| compound | space group | theory | remark | mean atomic volume [Å3/atom] | experiment |
|---|---|---|---|---|---|
| HfNb3O8 | Pmmm | PET-OMat-S (machine-learned potential) | - | 12.5 | - |
| Li2Ga2Se3S | Cm | PET-OMAD-S (machine-learned potential) | - | 22.0 | - |
| AlGa2As3 | Cm | SevenNet-0+D3(BJ) (machine-learned potential) | - | 22.9 | - |
| Sc3BSn | R-3m | PW91 | - | 20.1 | Sc3BSn (Pm-3m): volume 19.10 Å³/atom (diffraction) |
| ZrTiSn2 | Pmn21 | PET-MAD-S 1.6 (machine-learned potential) | - | 21.8 | - |
| cubic potassium niobate | - | PET-MAD-S 1.6 (machine-learned potential) | - | 12.8 | KNbO3 (P4mm): volume 12.98 Å³/atom (diffraction) |
| InVSe4 | Pmn21 | PBE+D3(BJ) | - | 22.0 | - |
| galena (lead sulfide) | Fm-3m | PBE | - | 27.2 | volume 26.06 Å³/atom (250 K, diffraction) |
| HfSn3S8 | P-3m1 | r2SCAN+D3(BJ) | - | 23.0 | - |
| MgCd2ZnTe4 | I-4 | PBE | - | 33.7 | - |
| GaAl3P2Sb2 | R3m | PBE | - | 25.4 | - |
| TiWGe2Si2 | F222 | PET-OMat-S (machine-learned potential) | - | 14.7 | - |
| W2MoS3Se3 | Cm | PBE+D3(BJ) | - | 18.7 | - |
| Lu3ScAu4Sn4 | P-43m | PET-OMAD-S (machine-learned potential) | - | 23.3 | - |
| Pd2TeSe3 | P21 | MACE-MPA-0 (machine-learned potential) | - | 21.6 | - |
| CrVO3 | R3c | PET-OMat-S (machine-learned potential) | not the ground state | 10.5 | - |
| Sc2InGaN4 | Pmm2 | MACE-MPA-0 (machine-learned potential) | - | 11.4 | - |
| TiMoN | I41md | PBEsol | - | 11.8 | - |
| NaBaPbReO6 | F-43m | PBEsol | - | 13.8 | - |
| MgZnSi2N4 | Pc | PET-MAD-S 1.6 (machine-learned potential) | - | 10.4 | - |
| Hf4TiN5 | I4/mmm | PET-MAD-S 1.6 (machine-learned potential) | - | 11.3 | - |
| Cs2SnClI5 | I4mm | PBEsol | - | 41.7 | - |
| zinc silicate phase II | - | rigid-ion Morse (force field) | - | 11.3 | Zn2SiO4 (R-3): volume 12.52 Å³/atom (diffraction) |
| W4FeCoB4 | C2/m | MACE-MPA-0 (machine-learned potential) | - | 10.4 | - |